First-principles data

At the HSE level, a 2D form of WSSe (remark: doubtful) shows an electron affinity of 3.35 eV.
At the GGA-PBE level, a (001)-oriented surface of cubic HfOS in P2_13 (slab thickness = 5.6 Å) (remark: doubtful: it includes the strain energy of another functional's geometry) shows a surface energy of 1.25 J m⁻².
At the GGA-PBE level, a 2D form of monoclinic TaMoO4 in Pm (1-layer) (remark: doubtful: it includes the strain energy of another functional's geometry) shows an E_f of -2.10 eV atom⁻¹.
At the GGA-PBE level, hafnium substituting for titanium (Hf_{Ti}) (site 1 of 2) in monoclinic Ti2IrPtSi4 in Pm (+1.5% biaxial strain in the (100) plane (indexed on the ordered cell), 25% Hf doping) shows a density of states within about 0.4 eV of the Fermi energy of 0.438 states/eV per atom.
According to DFT-LDA, a (100)-oriented surface of tetragonal SnSi2Ge3 in I-4m2 (H-capped slab of thickness 8.2 Å) has a valence band maximum below the vacuum level of 4.25 eV.
At the PBE+D3(BJ) level, antimony substituting for selenium (Sb_{Se}) (site 4 of 4) in trigonal Sn3S2Se4 in P3m1 (1 out of 16) (remark: doubtful) shows a substitutional energy of 1.39 eV.
According to GGA-PBE, orthorhombic Al4HfZrO10 in Amm2 (remark: doubtful: it includes the strain energy of another functional's geometry) has a ΔH_mix relative to Al2ZrO5 (Cmcm) and Al2HfO5 (Cmcm) of 0.057 meV atom⁻¹.
At the r²SCAN level, rhombohedral Sn4SiGe5 in R3m shows a lattice constant a of 4.246 angstrom and a c-axis length of 52.54 angstrom.
According to LAK, monoclinic LaTaO4 in P21/c has a calculated largest eigenvalue gap in the neighborhood of the Fermi level of 4.133 eV and a calculated E_gap (HOMO-LUMO) of 4.133 eV.
According to GGA-PBE, a neutral N interstitial in β-Si3N4 in P63/m (28-atom cell) has a total magnetic moment per cell of 1 Bohr magnetons and a largest local spin magnetic moment μ_spin of 0.291 Bohr magnetons.
At the LAK level, orthorhombic TiGe3O8 in Immm shows a calculated band gap of 2.28 eV.
At the GGA-PBEsol level, orthorhombic FeNiB in Ima2 shows an E_f of -0.29 eV atom⁻¹.
According to GGA-PBEsol, a (11-20)-oriented surface of trigonal MgZnO2 in P3m1 (slab thickness = 4.9 Å) has a mean NN distance of 1.906 angstrom, a slab thickness between the outermost nuclei of 3.295 angstrom and a shortest interatomic distance of 1.866 angstrom.
According to r²SCAN, a 2D form of Y3I2Cl has a WF of 4.36 eV.
At the GGA-PBE level, monoclinic K3Na3Sb2O8 in P2 (remark: doubtful: it includes the strain energy of another functional's geometry) shows a ΔH_mix relative to K3SbO4 (P2/c) and Na3SbO4 (P2/c) of 35.81 meV atom⁻¹.
At the PET-OMAD-S (machine-learned potential) level, the (111) surface of Ca2Si in Fm-3m (12.4 Å film) shows a surface energy of 0.49 J m⁻².
According to GGA-PBE, a (001)-oriented surface of tetragonal AuZr2 in I4/mmm (slab thickness = 11.4 Å) has a density of states within about 0.2 eV of the Fermi energy of 1.247 states/eV per atom.
At the GGA-PBEsol level, a (010)-oriented surface of monoclinic HfTi2Si3C6 in Cm (slab thickness = 4.8 Å) (remark: doubtful: it includes the strain energy of another functional's geometry) shows a surface energy of 2.21 J m⁻².
At the MACE-MPA-0 (machine-learned potential) level, hexagonal AuCuSn2 in P-6m2 shows a volume per atom of 21.6 Å³ per atom.
According to GGA-PBEsol, a (101)-oriented surface of tetragonal Fe2B in I4/mcm (slab thickness = 8.0 Å) has a magnetization M of 1.25 Bohr magnetons per atom.
According to GGA-PBEsol, a (001) film of Au4Ag (about 7 Å thick ({110} on the underlying cubic axes)) has a WF of 5.09 eV.
As measured, GaSe (R3m) has a band gap of 3.5 eV (film, doped, 1 layer, 77 K, Scanning tunnelling spectroscopy). According to HSE06@PBE, a sheet of gamma-GaSe in R3m (3 layers) has a calculated band gap of 2.12 eV.
At the GGA-PBEsol level, nitrogen substituting for oxygen (N_{O}) (next to 2 Mg and 2 Zn) in orthorhombic MgZn3O4 in Pmm2 (6.25% N doping) shows a lattice constant a of 3.260 angstrom, a length of lattice vector b of 6.519 angstrom, a c-axis length of 4.476 angstrom, an average bond length at the dopant site (4 nearest neighbors) of 1.980 angstrom and a relative change in volume per atom of 0.390 %.
At the GGA-PBE level, a (110)-oriented film of CoSi (approximately 10 Å thick, with Ni on the outermost Co sites) shows a magnetization M of 0.16 Bohr magnetons per atom.